Calculated properties

According to TPSS, W3SnO8 (R-3) (remark: doubtful: it includes the strain energy of another functional's geometry) has a ΔE_f of -1.64 eV atom⁻¹.
At the r²SCAN level, In3NAs2 (P3m1) shows a volume per atom of 23.9 Å3/atom.
According to GGA-PBEsol, SnHfO4 (Cmmm) ((001)-plane biaxial strain: +2.4%, cell clamped out of plane) has an elastic strain energy of 17.27 meV atom⁻¹ and an average in-plane stress (σ_xx + σ_yy)/2 (tensile > 0) of 9.212 GPa.
At the GGA-PBE level, ordered Ni2Ge0.5Si0.5 (P-6m2) (12 GPa) shows an a-axis lattice constant of 3.906 Å, a c-axis lattice parameter of 4.932 Å, a ρ_calc of 8.549 g/cc, an average nearest-neighbor distance of 2.312 Å, a shortest Ge nearest-neighbour distance of 2.255 Å and a d_max from Ge to its first coordination shell of 2.580 Å.
According to optB88-vdW, Ni3PdFe3Mn (P4mm) has an average DOS within approximately ±0.2 eV of the Fermi level of 0.770 states/eV per atom, a spin polarisation near the Fermi level of -52.87 % and a largest local magnetic moment (spin contribution) of 3.425 μB.
According to DFT-LDA, MgZnO2 (P-4m2) (-1% biaxial strain in the (001) plane) has a computed band-gap energy of 2.04 eV. Measurements on Mg0.5Zn0.5O (alloy) find a band gap of 4.5 eV (film, metastable solid solution).
According to GGA-PBE, AgLi3Cl3Br (I4mm) (-1% uniaxial strain parallel to [110]) (remark: without LO-TO splitting) has a highest Γ-point phonon frequency of 291 cm^-1.
According to PET-OMat-S (machine-learned potential), AlB2-type CrB2 (P6/mmm) (remark: not the ground state) has a volume per atom of 7.6 Å3/atom. Experiment gives CrB2 (P6/mmm) a volume of 7.82 Å³/atom (diffraction).
At the HSE level, Al2SrB2O7 (R32) shows a computed lowest direct bandgap of 6.414 eV.
At the revPBE level, Al2Hf4CN (P-3m1) shows a computed band-gap energy of 0.00 eV.
At the SevenNet-0 (machine-learned potential) level, Pb3GeS4 (P4/mmm) shows an elastic stiffness constant C44 of 15.19 GPa, a Hill-averaged Poisson ratio of 0.265, a polycrystalline longitudinal sound velocity of 3.520 km s⁻¹, an aggregate shear-wave velocity V_S of 1.989 km s⁻¹ and a Debye temperature Θ_D from the average sound velocity of 223.3 K.
At the GGA-PBE level, YSi2TaO8 (I-4m2) shows an ε(0) of 13.5.
According to SevenNet-l3i5 (machine-learned potential), ordered Hf0.75Ti0.25N (Pm-3m) has a polycrystalline longitudinal sound velocity of 6.099 km s⁻¹, an aggregate shear-wave velocity V_S of 3.255 km s⁻¹ and a Debye temperature Θ_D from the average sound velocity of 483.2 K.
At the GGA-PBE level, Al4W (I4/m) shows a volume per atom of 15.5 Å3/atom.
According to GGA-PBE, Fe2PtMn (I4/mmm) (remark: not the ground state) has a ΔE_f of -0.11 eV atom⁻¹.
At the HSE06@PBE level, indium orthoniobate (Cmmm) ((010) plane strained biaxially by +1.2%) shows a computed band-gap energy of 3.98 eV.